Computed values

orthorhombic Sr2Si, (010) slab, 5.2 Å thick film
functional: PBE
electron work function: 2.2 eV

As1 B1 Ga1 N1 (Cm)
functional: PBEsol
average distance from N to the nearest atom: 1.566 Å
average distance from As to the nearest atom: 2.146 Å

normal spinel Mg2SnO4
functional: SevenNet-l3i5 (machine-learned potential)
atomic volume: 12 Å³ per atom

Au6 Cd1 Se6 Zr1 (R3)
functional: PBEsol
atomic volume: 24 Å³ per atom

Al2 N1 P1 (R-3m), Ge_{P}, 1 in every 7 substituted
functional: MACE-MPA-0 (machine-learned potential)
substitutional energy: 0.9 eV

Au1 Pt1 (P-6m2), (11-20) slab, 8.3 Å thick film
functional: PBEsol
electron work function: 5.3 eV

Fe1 S1 (P4/nmm)
functional: rev-vdW-DF2
atomic volume: 16 Å³ per atom
experimental value: volume 16.98 Å³/atom (diffraction)

Hf1 N3 Zr2 (Immm), (001) slab, 9.6 Å thick film
functional: PET-OMAD-S (machine-learned potential)
specific surface energy: 2.7 J/m²

Cs2CdHgCl6 (Fm-3m)
functional: PET-MAD-S 1.6 (machine-learned potential)
enthalpy of formation: -1.6 eV per atom

Cu2 Ga1 O4 Sc1 (P-3m1), V_{Ga} (q = 0), 32-site supercell, all Δμ = 0 relative to the elemental phases
functional: PBE
E_form: 6.1 eV

Ag1 Ca1 (Cmcm), V_{Ag} (q = 0), 24-atom simulation cell
functional: r2SCAN
density of states N(E) averaged over approximately EF ± 0.4 eV: 0.548 states/eV per atom

Ni2 Se2 Tl1 (I4/mmm)
functional: PBEsol
lattice constant a: 3.809 Å
unit-cell edge length c: 13.16 Å
mass per unit volume: 8.344 g cm⁻³
average nearest-neighbor distance: 2.534 Å
shortest nearest-neighbor distance: 2.339 Å
experimental value: a = 3.888, c = 13.413 Å (diffraction)

ZrSn2SeS5, sheet
functional: PBE
remark: doubtful
ionization energy: 6.4 eV

LaYO3 (P3m1)
functional: SevenNet-l3i5 (machine-learned potential)
enthalpy of formation: -3.4 eV per atom

Ti2CN (R-3m)
functional: AM05
density of states N(E) averaged over approximately EF ± 0.4 eV: 0.303 states/eV per atom

Mo1 Si6 W2 (C222)
functional: PBE
remark: doubtful: it includes the strain energy of another functional's geometry
enthalpy of formation: -0.3 eV per atom

La3Sc (Imm2), (100) surface, 5.4 Å film
functional: optB88-vdW
density of states N(E) averaged over approximately EF ± 0.2 eV: 1.750 states/eV per atom

Al1 In2 N6 Y3 (P3m1)
functional: PBE
remark: doubtful: it includes the strain energy of another functional's geometry
excess enthalpy over a mechanical mixture of P3m1 YAlN2 and P3m1 YInN2: 17.56 meV atom⁻¹

Ge1 Ni1 Pd1 Si1 (P21), Cu_{Ni}, 1 in every 8 substituted
functional: r2SCAN
substitutional energy: 0.9 eV

rutile HfO2 (P42/mnm)
functional: PBEsol
lattice constant a: 4.825 Å
unit-cell edge length c: 3.213 Å

Hf1 Ti2 (P-6m2), (11-20) slab, 9.3 Å thick film
functional: PBEsol
density of states N(E) averaged over approximately EF ± 0.2 eV: 1.556 states/eV per atom

ordered Mg0.25Zn0.75F2 (Immm)
functional: PBEsol
electron effective mass m*: 0.46 mₑ

K1 O3 Rb1 Sn2 (R-3m)
functional: LDA
electron effective mass m*: 0.22 mₑ

zinc-blende MgSe (F-43m)
functional: PBEsol
atomic volume: 26 Å³ per atom